Simulation summary

Compound; Space group; expt.; Functional; Remark; Volume [A^3/atom]
ordered Mg0.5Cd0.5O; Pmmn; -; MACE-MPA-0 (machine-learned potential); -; 11.7
CdSiPAs; I212121; -; HSE06; -; 22.5
Nb3AgHg; Fmm2; -; GGA-PBEsol; -; 17.8
Cu6HfZr2As6; P-31m; -; GGA-PBEsol; -; 16.7
Ru4Pt; P63/mmc; -; GGA-PBEsol; -; 13.7
MgZn3Si4N8; C2; -; GGA-PBEsol; doubtful: it relaxed to a cell whose proportions differ from the given one's by over 8%; 10.3
Cu4Zn2Sn2SeS3Te4; Cm; -; PET-MAD-S 1.6 (machine-learned potential); -; 24.5
Fe2Mo; P63/mmc; -; EAM (force field); -; 13.1
Sm2Fe2O3Se2; I4/mmm; -; GGA-PBEsol; -; 15.3
Ti5SiO12; P1; -; rigid-ion Morse (force field); -; 15.8
Mg2NiPdO6; R3; -; GGA-PBEsol; -; 9.9
RuAg2O5; I4mm; -; r2SCAN+D3(BJ); -; 14.6
Ac3La; Pm-3m; -; r²SCAN; -; 43.7
Hf5Zn2Ga; I4/mmm; -; r²SCAN; -; 18.8
CuAgAl2S3Te; P1; -; r²SCAN; -; 21.7
CrB-type zirconium monosilicide; -; volume 17.49 Å³/atom (diffraction); r²SCAN; -; 17.6
BeCdHgTe3; Cm; -; r²SCAN; -; 30.5
Hg2MgZn7Se2Te8; Cm; -; PET-OMat-S (machine-learned potential); -; 30.1
K2HOCl; P21/m; -; GGA-PBEsol; -; 20.5
AgCu2BiSe4; Fmm2; -; r2SCAN+D3(BJ)-ATM; -; 24.6
RuRh2; I4/mmm; -; r²SCAN; -; 13.6
ordered Hg0.5Zn0.5S; I-42d; -; vdW-DF-cx; -; 22.9
Ga2TaNbO8; P2; -; HSE06; -; 10.6
BaFeRhP2; I-4m2; -; MS1; -; 18.9
Li2PbGeCl6; R3; -; HSE06; -; 25.7
Nb2Ru3Al; P4/mmm; -; r²SCAN; -; 15.0
K2Cd2STe2; C2/m; -; GGA-PBEsol; -; 32.5
Ag4Ta3NbO12; Im-3m; -; GGA-PBEsol; -; 12.3
NbCrTe5; P21/m; -; PET-OMat-S (machine-learned potential); -; 28.2
BaIr2BAs; I4mm; -; r²SCAN; -; 19.4
Pt2Ti2SiGe; P4mm; -; r²SCAN; -; 15.6
In2GaAlSe6; C2/c; -; MACE-MPA-0 (machine-learned potential); -; 27.5